Computed values

Task: estimate the sX-LDA result for monoclinic HgN2 [C2/m].
Answer: calculated energy gap 1.10 eV

Q: What does HSE give for MoCl3 [R-3c] (remark: not the ground state; doubtful: two programs disagree under PBEsol)?
A: The calculated energy gap is 2.41 eV.

Q: What does r²SCAN give for LaZnPO [R-3m] (-4.5% uniaxial strain along [11-20], other dimensions held)?
A: The calculated energy gap is 1.33 eV.
Experiment gives unstrained LaZnPO (P4/nmm) a band gap of 1.5 eV (approximate).

Q: What does r²SCAN give for trigonal Cu2P2Y [P-3m1]?
A: The calculated energy gap is 0.00 eV.

Task: estimate the HSE result for monoclinic AlAs5GaIn3 [Cm] (at 4 GPa).
Answer: calculated energy gap 1.25 eV

Task: estimate the BLYP result for tetragonal CaCo2GeP [I4mm].
Answer: calculated energy gap 0.00 eV

Q: What does PBEsol+SOC give for Ti6Co4CuAg [I4/mmm]?
A: The calculated energy gap is 0.00 eV.

Task: estimate the HSE06+D3(BJ) result for monoclinic SSe3Ti2 [Pm] (-1.5% uniaxial strain along [100]).
Answer: calculated energy gap 0.00 eV

Q: What does HSE give for Ruddlesden-Popper Sr2TiO4 [I4/mmm] (+1.5% biaxial strain in the (110) plane)?
A: The calculated energy gap is 3.52 eV.
Experiment gives unstrained Sr2TiO4 (I4/mmm) a band gap of 3.5 eV (powder, UV-Vis against BaSO4).

Task: estimate the r²SCAN result for Ga2AlAs3 [I-4m2].
Answer: calculated energy gap 1.37 eV

Task: estimate the M06-SX result for tetragonal BeMg2S4Zn [P-42m].
Answer: calculated energy gap 4.49 eV

Task: estimate the LDA result for rhombohedral AlAsTe2 [R3m] (on the lattice of TlAsTe2).
Answer: calculated energy gap 0.00 eV